Simulation summary

When ThP (Fm-3m) is measured, the bulk modulus is 137 GPa (high-pressure X-ray diffraction).
Task: estimate the PBEsol result for ThP [Fm-3m].
Answer: bulk elastic modulus 122 GPa